GeNiPtSi in Pm, No. 6 by optB88-vdW => electronic density of states near the Fermi level (within about 0.2 eV) 0.369 states/eV per atom
AlGa₂P₃ in P3m1, No. 156, on the lattice of Ga2AlAs3 by DFT (PBE) => conduction-band effective mass 0.09 m0
Li6NBr3 in I4/m, -4.5% uniaxial strain along [100] by CHGNet 0.3.0 (machine-learned potential) => volume 17.8 Å³ per atom [lab value: unstrained Li6NBr3 (Fm-3m): volume 17.59 Å³/atom (diffraction)]
AlIn₄N₈Y₃ in C222, No. 21 by MACE-MPA-0+D3(BJ) (machine-learned potential) => volume 12.9 Å³ per atom
Ge5Si3 in P3m1 by DFT-LDA => calculated energy gap 0.27 eV
germanium selenide in P6₃/mmc, No. 194 by HSE06 hybrid DFT => calculated energy gap 0.00 eV [lab value: GeSe (Pnma): band gap 1.0 eV (single crystal, optical absorption)]
WMo3 in P4/mmm, +1.5% biaxial strain in the (001) plane by DFT (PBEsol) => length of lattice vector a 3.181 Å, c-axis length 6.209 Å, crystal density 12.47 g/cc, average distance from each atom to its closest neighbor 2.732 Å, shortest W–neighbor distance in the first coordination shell 2.735 Å, maximum distance from W to its first-shell neighbors 2.735 Å
Mo₃S₆Se₂W in Cm, No. 8, +4.5% biaxial strain in the (100) plane, other dimensions held by r²SCAN+D3(BJ) => average distance from each atom to its closest neighbor 2.455 Å, shortest W–neighbor distance in the first coordination shell 2.432 Å, maximum distance from W to its first-shell neighbors 2.557 Å
2H-zinc sulfide, -3.6% biaxial strain in the (11-20) plane, other dimensions held by DFT (PBE) (remark: without LO-TO splitting) => highest Γ-point phonon frequency 359 cm⁻¹ [lab value: unstrained ZnS (F-43m): highest zone-centre phonon 276.9 cm⁻¹ (inelastic neutron scattering at room temperature)]
BrCl₃Ni₂ in C2/m, No. 12, +3% biaxial strain in the (001) plane by rev-vdW-DF2 => net magnetic moment μ 0.67 μB/atom
O₈RuTiV₂ in Cm, No. 8 by MACE-MPA-0 (machine-learned potential) => bulk elastic modulus 150 GPa
GeO₈SiZn₄ in I4̄, No. 82 by DFT (PBEsol) (remark: doubtful) => hole eff. mass (directional harmonic avg.) 2.873 m0